DFT results

Q: What does r²SCAN give for CdS in P6_3mc (at the lattice parameters of CdSe)?
A: The theoretical minimum direct band gap is 1.303 eV.
In experiments on unstrained CdS (hexagonal, P63mc), the band gap is 2.42 eV.

Task: estimate the PBEsol result for MgTaO3 in Pm-3m.
Answer: volume 12 Å³ per atom

Q: What does MACE-MPA-0 (machine-learned potential) give for CoCu2 in I4/mmm?
A: The frequency of the lowest Γ-point optical mode (negative values denote imaginary frequencies) is 137.2 1/cm.

Q: What does PBE give for Hf3TiO8 in I-42m?
A: The lattice constant a is 5.034 Å, the cell parameter along the c axis is 10.46 Å, the ρ is 8.906 g/cm³ and the nearest-neighbor distance averaged over all atoms is 1.981 Å.

Task: estimate the HSE03 result for 4H-SiC (-2% [11-20] uniaxial strain).
Answer: theoretical VBM–CBM gap 2.7 eV
When unstrained SiC (4H, P63mc) is measured, the band gap is 3.23 eV (indirect).

Q: What does MACE-MPA-0 (machine-learned potential) give for anatase HfO2 in I4_1/amd?
A: The volume is 14 Å³ per atom.
In the lab, HfO2 (P21/c) shows a volume of 11.53 Å³/atom (diffraction).

Task: estimate the PBE result for Sr2HfRuO6 in P4/mcc (+2.4% (001) biaxial strain) (remark: doubtful: the run may have ended in a false, metastable or unconverged electronic or spin state).
Answer: magnetic moment 0.1 μB per atom

Q: What does LDA give for ScInN2 in C2/m?
A: The lattice constant a is 13.99 Å, the cell length b is 3.223 Å, the cell parameter along the c axis is 6.352 Å, the ρ is 6.721 g/cm³, the nearest-neighbor distance averaged over all atoms is 2.229 Å and the ∠(a, c) of the conventional cell is 103.6 deg.